Simulation summary

| Compound | Symmetry | Case | Theory | Result | expt. |
|---|---|---|---|---|---|
| SrRu2Ge2 | I4/mmm | - | r²SCAN | lattice constant a 4.322 Å; c lattice constant 10.33 Å; mass density 7.487 g cm⁻³; average nearest-neighbor distance 2.618 Å; min. internuclear distance 2.431 Å | - |
| MoSi2-type Ti2Pd | I4/mmm | substitutional cadmium impurity at the palladium site (Cd_Pd), 1 in every 9 substituted | r²SCAN | lattice constant a 3.083 Å; c lattice constant 10.21 Å; ⟨d⟩ from the doped site to its 8 NNs 2.796 Å; lattice volume change on a per-atom basis 1.573 % | - |
| CrMn2AuN | P2 | substitutional silver impurity at the gold site (Ag_Au), 1 in every 6 substituted | PBEsol | lattice constant a 3.890 Å; lattice constant b 3.855 Å; c lattice constant 3.909 Å; ⟨d⟩ from the doped site to its 12 NNs 2.755 Å; lattice volume change on a per-atom basis 0.006 % | - |
| A15 Nb3Pt | - | substitutional beryllium impurity at the platinum site (Be_Pt), 1 in every 8 substituted | r²SCAN | lattice constant a 5.158 Å; ⟨d⟩ from the doped site to its 12 NNs 2.814 Å; lattice volume change on a per-atom basis -0.788 % | - |
| SrYAuSe3 | - | film, in (010) orientation,, thickness ≈ 8 Å, indices referred to the ordered cell | PBEsol | lattice constant a 8.177 Å; lattice constant b 9.281 Å; average nearest-neighbor distance 2.633 Å; out-of-plane distance between the outermost atoms 7.084 Å | - |
| pyrochlore calcium pyrotantalate | - | substitutional silver impurity at the tantalum site (Ag_Ta), 1 in every 8 substituted | r²SCAN | lattice constant a 10.42 Å; ⟨d⟩ from the doped site to its 6 NNs 2.027 Å; lattice volume change on a per-atom basis -0.351 % | - |
| Sr3MnFeO7 | I4mm | substitutional fluorine impurity at the oxygen site (F_O) (next to 1 Fe and 1 Mn), 1 in every 28 substituted | r²SCAN | lattice constant a 3.827 Å; c lattice constant 20.15 Å; ⟨d⟩ from the doped site to its 2 NNs 2.097 Å; lattice volume change on a per-atom basis 1.009 % | - |
| CaCuP | P63/mmc | - | r²SCAN | lattice constant a 4.014 Å; c lattice constant 7.903 Å | a = 4.055 Å (X-ray diffraction) |